Simulation summary

DFT-PBEsol run on PdAuIn2 (space group P4/mmm, No. 123), under an applied pressure of 15 GPa finished: electronic DOS in a window of about ±0.2 eV centered on the Fermi energy = 0.232 states/eV per atom, mean Fermi speed = 11.69 10⁵ m/s
DFT (LDA) run on CrB-type TaB finished: electronic DOS in a window of about ±0.2 eV centered on the Fermi energy = 0.209 states/eV per atom, mean Fermi speed = 6.732 10⁵ m/s
LDA (VWN) run on face-centered cubic Pd, ε_[110] = +1.2%, uniaxial finished: electronic DOS in a window of about ±0.2 eV centered on the Fermi energy = 2.268 states/eV per atom, mean Fermi speed = 2.894 10⁵ m/s, direction-averaged Drude plasma frequency = 7.294 eV, ⟨ρλ⟩ (orientational average) = 4.109 10⁻¹⁶ Ω m²; vs measured: unstrained Pd (Fm-3m): plasma energy = 5.46 eV (Drude fit by eye to infrared optical constants)
SCAN run on InGa4AsSb4 (space group R3m, No. 160) finished: electronic DOS in a window of about ±0.2 eV centered on the Fermi energy = 0.040 states/eV per atom
DFT (LDA) run on CaMgGe3 (space group Pmn21, No. 31) finished: electronic DOS in a window of about ±0.2 eV centered on the Fermi energy = 0.142 states/eV per atom
DFT (LDA) run on In3Zn2Sn (space group P4/mmm, No. 123), in the unit cell of Mg3Zn2Sn finished: electronic DOS in a window of about ±0.2 eV centered on the Fermi energy = 0.402 states/eV per atom
AM05 run on GaAlNAs (space group R3m), +3.6% shear strain between [0001] and [11-20] finished: electronic DOS in a window of about ±0.2 eV centered on the Fermi energy = 0.159 states/eV per atom, mean Fermi speed = 5.174 10⁵ m/s
DFT-r2SCAN run on MgYPtGe2 (space group I-4m2, No. 119) finished: electronic DOS in a window of about ±0.2 eV centered on the Fermi energy = 0.202 states/eV per atom, G_Hill = 56.38 GPa, isotropic Young's modulus in the Voigt–Reuss–Hill (VRH) scheme = 143.9 GPa, c11 = 169.3 GPa, c12 = 70.48 GPa, c13 = 73.96 GPa
HSE12s run on Ni2AuGa (space group P4/mmm, No. 123), -2.4% biaxial strain parallel to (001) finished: electronic DOS in a window of about ±0.2 eV centered on the Fermi energy = 0.200 states/eV per atom, mean Fermi speed = 4.195 10⁵ m/s, E_strained − E_unstrained = 9.731 meV atom⁻¹, mean in-plane normal stress in the tension-positive convention = -5.553 GPa
r2SCAN+SOC run on Ag7Sn (space group Fm-3m, No. 225) finished: electronic DOS in a window of about ±0.2 eV centered on the Fermi energy = 0.240 states/eV per atom
DFT-HSE06 run on ZnPd2Cu (space group Fm-3m, No. 225), +1.6% biaxial strain parallel to (110) finished: electronic DOS in a window of about ±0.2 eV centered on the Fermi energy = 0.124 states/eV per atom, E_strained − E_unstrained = 5.437 meV atom⁻¹, mean in-plane normal stress in the tension-positive convention = 3.834 GPa
r2SCAN+rVV10+SOC run on HfTiTa4 (space group F-43m, No. 216), in the unit cell of HfZrTa4 finished: electronic DOS in a window of about ±0.2 eV centered on the Fermi energy = 2.251 states/eV per atom